Within DFT (r2SCAN), rhombohedral KNbO3 (R3m) is found to have a volume per atom of 13 Å^3/atom. Experiment gives KNbO3 (P4mm) a volume of 12.98 Å³/atom (diffraction). Within SevenNet-0 (machine-learned potential), BaSrRu<sub>2</sub>O<sub>6</sub> (No. 44) (+0.5% biaxial strain in the (001) plane) is found to have a volume per atom of 13 Å^3/atom. Within DFT (PBE), Au<sub>3</sub>In<sub>2</sub>Sn<sub>3</sub> (No. 6) (-3.6% biaxial strain in the (010) plane) is found to have a volume per atom of 25 Å^3/atom. Within DFT (PBE), tetragonal barium titanate (-1.5% biaxial strain in the (100) plane) is found to have a volume per atom of 13 Å^3/atom. When unstrained BaTiO3 (P4mm) is measured, the volume is 12.86 Å³/atom (diffraction).